Computed values

When NiAu2Zn in #123 is calculated with PBEsol, the volume is 14.4 Å³/atom. We ran HSE06 on K2CdSnS4 in C2 (+0.8% uniaxial strain along [010]) and found that its calculated energy band gap is 2.97 eV. Measurements on unstrained K2CdSnS4 (monoclinic) find a band gap of 2.2 eV. When YCuSnSeS2 in #9 is calculated with PBEsol, the ε∞ (isotropic average) is 11.62 and the mean long-wavelength refractive index is 3.409. When B11 TiAg (shear strain of +1.2% between the [100] and [001] directions) is calculated with revTPSS, the density of states N(E) averaged over approximately EF ± 0.2 eV is 0.444 states/eV per atom, the mean Fermi speed is 4.068 10⁵ m/s, the energy difference ΔE with respect to the unstrained lattice is 0.557 meV atom⁻¹ and the shearing stress (τ) is 0.905 GPa. We ran PBEsol on LiLuZn in #189 and found that its density of states N(E) averaged over approximately EF ± 0.4 eV is 0.805 states/eV per atom. We ran r²SCAN on Cd2Ni3Si in R-3m (on the lattice of Mg2Ni3Si) and found that its average nearest-neighbour interatomic distance is 2.449 angstrom and its average distance from the Cd site to its 16 nearest neighbors is 2.843 angstrom. When TaIr5 in #12 is calculated with r²SCAN, the ΔHf is -0.39 eV per atom. We ran PET-OMat-S (machine-learned potential) on Hf2GeSb3 in #115 and found that its G_Hill is 52.86 GPa, its modulus of elasticity (Hill average) is 133.0 GPa, its elastic stiffness coefficient c11 is 136.9 GPa, its elastic stiffness coefficient c12 is 84.71 GPa, its elastic stiffness coefficient c13 is 48.41 GPa and its elastic stiffness coefficient c33 is 187.3 GPa. When CsBaSrO6I in #146 is calculated with PBEsol, the lattice parameter along the a axis is 6.105 angstrom, the unit-cell edge length c is 17.18 angstrom, the D_calc is 5.216 g cm⁻³ and the average nearest-neighbour interatomic distance is 2.128 angstrom. We ran r2SCAN+rVV10 on Zr3S2Te4 in #156 and found that its volume is 28.2 Å³/atom. We ran r2SCAN+D3(BJ)-ATM on wurtzite GaP in P63mc (+0.75% biaxial strain in the (10-10) plane) and found that its energy difference ΔE with respect to the unstrained lattice is 1.398 meV atom⁻¹ and its mean in-plane stress (negative in compression) is 1.473 GPa. When Sn5Si3 in #8 is calculated with PET-OMat-S (machine-learned potential), the volume is 30.0 Å³/atom. When NbRuRhPt in #47 is calculated with PET-OMAD-S (machine-learned potential), the bulk modulus is 256 GPa. When vacancy-ordered double perovskite cesium hexabromoplatinate is calculated with PBEsol, the calculated Eg^dir is 1.252 eV. Experimentally, it has an optical gap of 1.88 eV (powder). When Zr2Ti3MoC6 in #123 is calculated with PBEsol, the calculated energy band gap is 0.00 eV. We ran r²SCAN on MgZn2O3 in I-4m2 (-2% biaxial strain in the (001) plane) and found that its lattice strain Δd/d0 of the (001) planes is 3.013 %. We ran r²SCAN on zinc silicate (Zn2SiO4) in #36 and found that its directionally averaged hole effective mass (harmonic mean) is 1.114 m_0 and its highest Γ-point phonon frequency of the simulation cell is 827.1 1/cm. When Na2Bi2O2SSe in #99 (uniaxial strain ∥ [001]: +0.75%) is calculated with PBEsol, the ε∞ (isotropic average) is 8.299 and the mean long-wavelength refractive index is 2.881. When Cu4SnSiS6 in #8 is calculated with r²SCAN, the lowest Γ-point phonon frequency excluding acoustic modes (imaginary reported as negative) is 61.49 1/cm. When Ba2ScSbO6 in #225 is calculated with HSE06, the volume is 13.8 Å³/atom. When BaCaBiSbO6 in #146 is calculated with HSE06, the calculated energy band gap is 3.27 eV. When GeSi4C4Sn in #156 is calculated with r²SCAN, the volume is 13.2 Å³/atom. When Nb3Mo3SnGe in #146 is calculated with r²SCAN, the volume is 16.7 Å³/atom. We ran HSE06 on Ga3Al2P2Sb3 in R3m (on the lattice of Ga3Al2P2As3) and found that its calculated energy band gap is 0.57 eV.